Simulation summary

crystal  space group  system  observed  method  remark  result
orthorhombic Cs2Li3GaO4  Ibam  Ni_Li center (site 2 of 2), 1 in 12  -  PBEsol+DMFT  -  maximum long-time d-shell magnetic moment in the paramagnetic phase 0.970 μB; largest instantaneous d-shell moment m_inst 1.027 μB
tetragonal Mn2RuZnN  P4/mmm  In_Zn center, 1 in 8  -  r²SCAN  -  density of states N(E) averaged over approximately E_F ± 0.4 eV 0.540 states/eV per atom; M_tot per cell 0.006 μB; maximum spin magnetic moment on a single atom 3.227 μB
monoclinic LiMgCl2Br(100) slab  P21/m  12.5 Å film  -  GGA-PBEsol  -  theoretical electronic band gap 4.79 eV
Mg2SeBr2  C2/m  -  -  r2SCAN+D3(BJ)  -  density 3.983 g cm⁻³; mean nearest-neighbour (NN) spacing 2.678 Å; mean Br–neighbor distance (3 nearest neighbors) 2.668 Å
orthorhombic Ba2HfOS3(010) slab  Immm  5.0 Å film  -  HSE  -  theoretical minimum vertical band gap 3.736 eV
trigonal Sr2AuIn6  P-3  neutral v_In center, 27-atom cell  -  r²SCAN  -  density of states N(E) averaged over approximately E_F ± 0.4 eV 0.447 states/eV per atom
monoclinic ThPbI2Br4  Cc  -  -  r²SCAN  -  one-third of the trace of the high-frequency dielectric tensor 4.246; direction-averaged n(0) 2.061
hexagonal ScTe  P63/mmc  Cu_Sc center, 1 in 16  -  GGA-PBEsol  -  density of states N(E) averaged over approximately E_F ± 0.4 eV 0.576 states/eV per atom
tetragonal Ag12InSn3  P4/mmm  neutral v_Ag center (site 3 of 5), 32-atom cell, from the pure elements  -  r²SCAN  -  defect formation enthalpy ΔH_f 0.57 eV
monoclinic Mg2Pt3Pd2  C2/m  -  -  r²SCAN  -  density of states N(E) averaged over approximately E_F ± 0.4 eV 0.589 states/eV per atom
cubic SrSiO3  Pm-3m  neutral Sr_Si center, 40-atom cell, from the pure elements  -  SevenNet-0+D3(BJ) (machine-learned potential)  -  defect formation enthalpy ΔH_f 6.91 eV
orthorhombic ordered Fe3Ni4Al0.5Ga0.5  Cmmm  -  -  MACE-MPA-0 (machine-learned potential)  -  bulk modulus B_0 174 GPa
trigonal MgY2Rh3  P-3m1  -  -  HISS  -  theoretical electronic band gap 0.00 eV
tetragonal Na4UO5  I4/m  neutral v_O center (5-fold site), 40-atom cell, from the pure elements  -  r²SCAN  doubtful: it includes the strain energy of another functional's geometry  defect formation enthalpy ΔH_f 5.16 eV
rhombohedral MnCN2  R-3m  -  band gap = 3.4 eV (powder, 295 K, N K-edge X-ray emission and absorption)  DD-PBE0  -  theoretical largest spacing between adjacent energy levels near the Fermi level 2.698 eV; theoretical energy of the lowest unoccupied state relative to the highest occupied state 2.698 eV; maximum spin magnetic moment on a single atom 4.352 μB
CaVF5  C2/c  Cl substituting for F (site 3 of 3), 1 in 20  -  HSE  -  theoretical largest spacing between adjacent energy levels near the Fermi level 3.240 eV; theoretical energy of the lowest unoccupied state relative to the highest occupied state 3.240 eV; M_tot per cell 8 μB; maximum spin magnetic moment on a single atom 1.639 μB
triclinic Cu2WO4  P-1  Ca_Cu center (site 1 of 5), 1 in 8  -  r²SCAN  -  substitution energy -4.20 eV
orthorhombic B5N4P  Imm2  Si_N center (site 2 of 2), 1 in 20  -  r2SCAN+D3(BJ)  doubtful: it includes the strain energy of another functional's geometry  substitution energy 7.86 eV
orthorhombic SrAu2SiSe4(010) slab  I222  11.6 Å film  -  HISS  -  electron affinity (EA) 3.58 eV
orthorhombic ordered CdS0.6Se0.2Te0.2(100) slab  Imm2  6.4 Å film  -  r²SCAN  -  ionization energy 5.52 eV
tetragonal GdIr2Si2(100) slab  I4/mmm  8.1 Å film  -  r²SCAN  not the ground state  surface formation energy 2.18 J/m^2
Y2H2BrI3  P3m1  -  -  GLLB-SC  -  theoretical largest spacing between adjacent energy levels near the Fermi level 4.888 eV; theoretical energy of the lowest unoccupied state relative to the highest occupied state 4.888 eV
RuPt  P4/mmm  neutral O interstitial, 32-atom cell  -  r²SCAN  -  density of states N(E) averaged over approximately E_F ± 0.4 eV 1.298 states/eV per atom
tetragonal ordered FePd6Zn0.5Hg0.5  I4/mmm  -  -  PET-OMat-S (machine-learned potential)  -  V/N 15.2 Å^3/atom